Computed values

At the GFN1-xTB (tight binding) level, SnGeSi₄N₈ (Pm) (+2.4% biaxial strain in the (001) plane) shows a volume of 12.3 Å^3/atom.
At the LDA level, Sc2YN3 (Immm) (remark: without LO-TO splitting) shows a highest optical phonon frequency at Γ of 560 1/cm.
According to GGA-PBE, the Mg-Y-Ni-Al compound Mg₃Y₁₆Ni₄Al (R3m) has a net magnetization of 0.00 μB/atom.
According to PBE+D3(BJ), TaSbCl (P3m1) (at 8 GPa) has an electronic DOS in a window of about ±0.2 eV centered on the Fermi energy of 0.425 states/eV per atom and an average band velocity magnitude at E_F of 5.580 10⁵ m/s.
At the GGA-PBEsol level, monoclinic KO₃Cl (+2.25% shear strain between [100] and [010]) shows a softest optical mode frequency at q = 0 (negative if unstable) of 51.62 1/cm, an average high-frequency dielectric constant of 2.313 and a n_avg (long-wavelength limit, mean over directions) of 1.521. Experiment gives unstrained KO3Cl (monoclinic, P21/m) a refractive index of 1.409 (at 589 nm, lower of two listed indices).
At the GGA-PBEsol level, GeSiO₄ (P2₁2₁2) shows an E_f of -2.24 eV atom⁻¹.
At the LDA level, the Tl-Pb compound Tl₃Pb (P6₃/mmc) shows a volume of 27.5 Å^3/atom.
According to WC, magnesium zinc oxide (MgZnO₂) (P4̄m2) has a volume of 11.8 Å^3/atom.
According to r²SCAN, palladium aluminum germanide (Pd₄Al₃Ge) (R3) has an electronic DOS in a window of about ±0.2 eV centered on the Fermi energy of 0.198 states/eV per atom.
According to GGA-PBEsol, Ti4In2CN (P-3m1) has an E_f of -1.00 eV atom⁻¹.
According to PET-OMat-S (machine-learned potential), Ga₆PAs₂Sb₃ (Pm) (+1% uniaxial strain along [010]) has a strain energy E_s of 0.655 meV per atom and an axial stress under uniaxial loading (tensile positive) of 0.799 GPa.
According to GGA-PBEsol, thallium aluminum arsenide (TlAlAs₂) (P4/mmm) has an electronic DOS in a window of about ±0.2 eV centered on the Fermi energy of 0.393 states/eV per atom and an average band velocity magnitude at E_F of 8.515 10⁵ m/s.
At the GW (G₀W₀@PBE) level, B1 lead sulfide shows a calculated direct band gap of 0.592 eV. In the lab, it shows a smallest direct gap of 0.41 eV (rocksalt, 300 K).
According to rigid-ion Morse (force field), MgZnSi2O6 (R3) has a softest optical mode frequency at q = 0 (negative if unstable) of 172.7 1/cm.
According to GGA-PBE, ruthenium cobalt silicide (RuCo₃Si₄) (R3) (+1% biaxial strain in the (0001) plane) has an electronic DOS in a window of about ±0.2 eV centered on the Fermi energy of 0.589 states/eV per atom, a spin polarization near E_F of -51.40 %, a maximum site-projected spin moment of 0.290 μ_B, a strain energy E_s of 2.646 meV per atom and a ⟨σ_∥⟩ (tension positive) of 3.562 GPa.
According to GGA-PBE, YCu2PS2 (I4/mmm) has a volume of 20.9 Å^3/atom.
According to GGA-PBE, Zn₄Se₃Te (P3m1) has a hole effective mass m_h* harmonically averaged over directions of 0.245 m0.
At the GGA-PBEsol level, B2 IrAl (Pm3̄m) shows a volume of 13.4 Å^3/atom.
At the GGA-PBE level, Si₅C₃Ge₂ (I4̄m2) shows an a-axis length of 3.373 angstrom, a c-axis length of 24.87 angstrom, a ρ_calc of 3.776 g/cm3, a ⟨d_NN⟩ of 2.064 angstrom, a shortest C–neighbor distance in the first coordination shell of 1.962 angstrom and a longest C–neighbour distance in the first coordination sphere of 1.973 angstrom.
At the GGA-PBE level, CuPt-ordered InGaAs2 (R3m) (+4.5% biaxial strain in the (0001) plane, other dimensions held) (remark: without LO-TO splitting) shows a highest optical phonon frequency at Γ of 225 1/cm.
According to LDA, magnesium germanium nitride (Pna2₁) (on the lattice of MgSiN2) has a calculated direct band gap of 3.888 eV. Experimentally, MgGeN2 (Pna21) has a band gap of 4.28 eV (film, optical transmittance).
According to GGA-PBE, the La-Ti-Ga compound LaTiGa₄ (P6/mmm) (on the lattice of SrTiGa4) has an electronic DOS in a window of about ±0.2 eV centered on the Fermi energy of 0.589 states/eV per atom.
At the GGA-PBEsol level, bismuth ferrite (R3m) (at 12 GPa) shows an electronic DOS in a window of about ±0.2 eV centered on the Fermi energy of 0.568 states/eV per atom and a spin polarization near E_F of -69.35 %.
At the GGA-PBEsol level, B2 RuZr (Pm3̄m) shows a volume of 16.9 Å^3/atom. When it is measured, the volume is 17.16 Å³/atom (diffraction).